First-principles data

* triclinic MgCrVP2O8F2 [No. 1]: r2SCAN+U μ_0M_s 0.34 T
* tetragonal AlIr5Ti2B2 [No. 127]: r2SCAN DOS at E_F with SOC 0.43 per eV per atom, cohesive energy E_c including the spin-orbit interaction 6.52 eV/atom
* SrLaCuS3 [Cmcm]: r2SCAN calculated minimum vertical gap between the valence and conduction bands 1.82 eV [lab value: SrLaCuS3 (alloy, Pnma): band gap = 1.86 eV (diffuse reflectance)]
* NiSn(BO3)2 [R-3]: r2SCAN+U on-site magnetic moment m_Ni 1.74 μB
* monoclinic Ca6PN2Br3 [No. 12]: r2SCAN n-type DOS effective mass 1.5 m_0, N_c at 300 K 4.8e+19 cm⁻³, energy distance from the lowest conduction band to the next 0.34 eV, effective mass (holes) 12 m_0, hole density-of-states effective mass 14 m_0, N_V (300 K) 1.3e+21 cm⁻³
* rhombohedral Bi6In8Sr [No. 148]: r2SCAN+rVV10 DOS(E_F) 0.44 per eV per atom
* monoclinic BiY2H3 [No. 12]: r2SCAN 4d orbital population per Y atom (occupied states) 2.0, band center ε_4d − E_VBM of occupied Y states -3.60 eV, 6s orbital population per Bi atom (occupied states) 1.6, band center ε_6s − E_VBM of occupied Bi states -11.03 eV, 6p orbital population per Bi atom (occupied states) 3.8, band center ε_6p − E_VBM of occupied Bi states -2.40 eV
* cubic CdMgRb2F6 [No. 225]: r2SCAN with spin–orbit coupling spin splitting ΔE_VB 0.00 meV, valence-band spin-splitting constant 0.00 eV Å, spin splitting of the conduction band 0.00 meV, conduction band spin splitting parameter α_c 0.00 eV Å
* tetragonal Pd14Y2B5 [No. 141]: r2SCAN 4d orbital population per Y atom (occupied states) 1.9, mean energy of the filled yttrium 4d states measured from the Fermi level -3.43 eV, 4d orbital population per Pd atom (occupied states) 9.2, mean energy of the filled palladium 4d states measured from the Fermi level -3.41 eV, 2p orbital population per B atom (occupied states) 2.4, mean energy of the filled boron 2p states measured from the Fermi level -4.32 eV
* rhombohedral Y3Li4SbSe8 [No. 166]: r2SCAN 4d orbital population per Y atom (occupied states) 1.8, 5s orbital population per Sb atom (occupied states) 1.9, band center ε_5s − E_VBM of occupied Sb states -7.93 eV, 5p orbital population per Sb atom (occupied states) 2.3, 4p orbital population per Se atom (occupied states) 4.9, band center ε_4p − E_VBM of occupied Se states -2.27 eV
* trigonal EuLaNaH6 [No. 143]: r2SCAN Bader partial charge averaged over Na sites 0.84 e, Bader partial charge averaged over La sites 1.84 e, Bader partial charge averaged over Eu sites 1.46 e, Bader partial charge averaged over H sites -0.69 e
* tetragonal Pt2MnMg [No. 123]: r2SCAN maximum integrated spin magnetization within an atomic sphere 4.09 μB
* tetragonal ordered Mg0.5Zn0.5Zr [No. 99]: r2SCAN width of the hyperbolic region 0.00 eV, average interband ε₂ between 800 and 2500 nm 41
* monoclinic ThB4O8 [No. 15]: r2SCAN stiffness matrix element C46 11.5 GPa
* rhombohedral AlGaCuLa [No. 160]: r2SCAN R(450 nm) 44 %, R(550 nm) 47 %, R(633 nm) 49 %, R(650 nm) 48 %
* tetragonal InPt2Np2 [No. 127]: r2SCAN stiffness matrix element C11 140 GPa, stiffness matrix element C12 78.9 GPa, stiffness matrix element C13 86.5 GPa, stiffness matrix element C33 142 GPa, stiffness matrix element C44 43.8 GPa, stiffness matrix element C66 43.3 GPa